Computed values

zinc monoselenide
functional: AM05
atomic volume: 22.4 A^3/atom
lab value: volume 22.76 Å³/atom (diffraction)

half-Heusler YNiBi
functional: PBE
atomic volume: 23.0 A^3/atom

tungsten monophosphide (P63mc)
functional: PBE
atomic volume: 16.4 A^3/atom
lab value: WP (Pnma): volume 14.39 Å³/atom (diffraction)

Ag3Au3Sb2 (R3m), P = 16 GPa
functional: PET-OMat-S (machine-learned potential)
atomic volume: 17.6 A^3/atom

gallium mononitride
functional: PBE+D3
atomic volume: 11.7 A^3/atom
lab value: volume 11.52 Å³/atom (diffraction)

cubic potassium hexabromostannate(IV) (Fm-3m), -1.5% (110) biaxial strain
functional: RPBE
atomic volume: 36.1 A^3/atom

PrNi6Sn4Si2 (P6/mmm)
functional: PBE
atomic volume: 16.0 A^3/atom

zinc-blende ZnS (F-43m)
functional: r2SCAN
atomic volume: 19.5 A^3/atom
lab value: volume 19.09 Å³/atom (diffraction)

Zr2V2WRe (C2/m)
functional: PET-OMAD-S (machine-learned potential)
atomic volume: 16.8 A^3/atom

Ta3NbO10 (Pm), -3.6% biaxial strain in the (001) plane
functional: PBEsol
atomic volume: 13.3 A^3/atom

CaZrO2F2 (R3m)
functional: SevenNet-0 (machine-learned potential)
atomic volume: 12.8 A^3/atom

akimotoite (magnesium metasilicate)
functional: MACE-MPA-0 (machine-learned potential)
atomic volume: 9.0 A^3/atom
lab value: volume 8.75 Å³/atom (diffraction)